With GGA-PBEsol, we obtain for the (11-20) surface of NiPt (R-3m) (5.4 Å film) a workfunction of 5.11 eV.

Calculations on the (101) facet of L10 NiCu (P4/mmm, no. 123) (film thickness 10.0 Å) with GGA-PBE yield a workfunction of 4.99 eV.

Calculations on the (111) surface of K (Im-3m) (21.4 Å film) with GGA-PBE yield a workfunction of 2.20 eV. As measured, K (Im-3m) has a work function of 2.2 eV (photoelectric).

Calculations on a (11-20)-oriented film of CaSi2 (calcium disilicide) (around 12 angstroms thick, outermost calcium swapped out for strontium) with GGA-PBEsol yield a workfunction of 3.50 eV.

Calculations on the (110) surface of TaNb3 (Fm-3m) (9.3 Å film) with GGA-PBE yield a workfunction of 4.74 eV.

With GGA-PBE, we obtain for the (11-20) facet of CoNiAs2 (P-3m1, no. 164) (film thickness 5.4 Å) a workfunction of 4.86 eV.

Calculations on the (100) facet of FeCoB2 (I-4m2, no. 119) (film thickness 7.3 Å) with GGA-PBEsol yield a workfunction of 5.06 eV.

With r²SCAN, we obtain for the (0001) facet of CrSi2-type tantalum digermanide (film thickness 9.1 Å) a workfunction of 4.42 eV.

Calculations on the (110) facet of Au2PbP2 (Cmcm, no. 63) (film thickness 12.7 Å) with LDA yield a workfunction of 4.67 eV.

Calculations on a sheet of GeSb2STe3 (R3m) (1 layer) with LDA+SOC (remark: doubtful) yield a workfunction of 4.68 eV.

With GGA-PBE, we obtain for the (110) facet of CoPtAl2 (P4/mmm, no. 123) (film thickness 8.5 Å) a workfunction of 4.86 eV.

Calculations on the (10-10) facet of Ta2NbN3 (P-62m, no. 189) (film thickness 13.5 Å) with optB88-vdW yield a workfunction of 4.63 eV.

Calculations on a (110)-oriented film of CoSi2 (cobalt disilicide) (around 9 angstroms thick, outermost silicon swapped out for molybdenum) with vdW-DF-C09 yield a workfunction of 4.78 eV.

With GGA-PBEsol, we obtain for the (100) facet of Nb2W2Mo (C2/m, no. 12) (film thickness 19.4 Å) a workfunction of 3.29 eV.

With GGA-PBEsol, we obtain for the (111) facet of Mg3Sc (Pm-3m, no. 221) (film thickness 10.3 Å) a workfunction of 3.71 eV.

With GGA-PBEsol, we obtain for the (010) facet of marcasite-type sodium superoxide (film thickness 13.9 Å) a workfunction of 4.79 eV.

Calculations on the (110) facet of ScTaGa2As2 (F222, no. 22) (film thickness 4.4 Å) with GGA-PBEsol yield a workfunction of 4.16 eV.

With r²SCAN, we obtain for the (110) facet of CrSi2 (chromium disilicide) (I4/mmm, no. 139) (film thickness 10.9 Å) (remark: doubtful) a workfunction of 4.20 eV. Experimentally, CrSi2 (P6222) has a work function of 3.78 eV.

With PBE+D3(BJ), we obtain for an ultrathin sheet of NbSe2 (niobium diselenide) (R-3m, no. 166) (2-layer) a workfunction of 4.99 eV. In experiments on NbSe2 (P63/mmc), the work function is 5.9 eV.

With GGA-PBE, we obtain for the (11-20) facet of SiC (silicon carbide) (R-3m, no. 166) (film thickness 7.7 Å) a workfunction of 4.83 eV. Measurements on SiC (4H, P63mc) find a work function of 4.5 eV.

With r²SCAN, we obtain for a (001) film of GaAl2 (about 9 Å thick ({111} on the underlying cubic axes)) a workfunction of 4.03 eV.

Calculations on the (100) surface of CaPd2P2 (I4/mmm) (4.1 Å film) with r2SCAN+rVV10 yield a workfunction of 4.05 eV.

With GGA-PBEsol, we obtain for the (100) facet of ordered RuP0.5Sb0.5 (Pmn21, no. 31) (film thickness 6.3 Å) a workfunction of 4.85 eV.

Calculations on the (001) facet of ordered Hf0.6Zr0.4 (C2/m, no. 12) (film thickness 21.7 Å) with LDA yield a workfunction of 3.31 eV.

Calculations on the (110) facet of CsCl-type YAu (film thickness 12.7 Å) with revPBE yield a workfunction of 3.17 eV.

With GGA-PBEsol, we obtain for the (110) facet of CsCl-type SiCo (film thickness 9.8 Å) a workfunction of 4.92 eV. As measured, SiCo (P213) has a work function of 4.87 eV (polycrystal).

Calculations on a (100)-oriented film of AgCuIn4 (around 10 angstroms thick, outermost indium swapped out for palladium) with r²SCAN yield a workfunction of 4.40 eV.

With GGA-PBE, we obtain for a (100)-oriented film of ordered Zr0.5Ti0.5Si (~10 Å thick, indexed on the ordered crystal's axes, outermost Zr replaced by Nb) a workfunction of 4.02 eV.

With WC, we obtain for the (010) surface of IrGe (Pnma) (7.1 Å film) a workfunction of 4.77 eV.

With GGA-PBE, we obtain for the (110) surface of Ru2FePb (Fm-3m) (4.4 Å film) a workfunction of 4.35 eV.

Calculations on the (100) facet of ordered MnSi0.5Ge0.5 (P21, no. 4) (film thickness 13.9 Å) with GGA-PBE yield a workfunction of 4.30 eV.

With GGA-PBEsol, we obtain for an ultrathin sheet of Ta2PdS6 (C2/m, no. 12) (2-layer) a workfunction of 5.64 eV.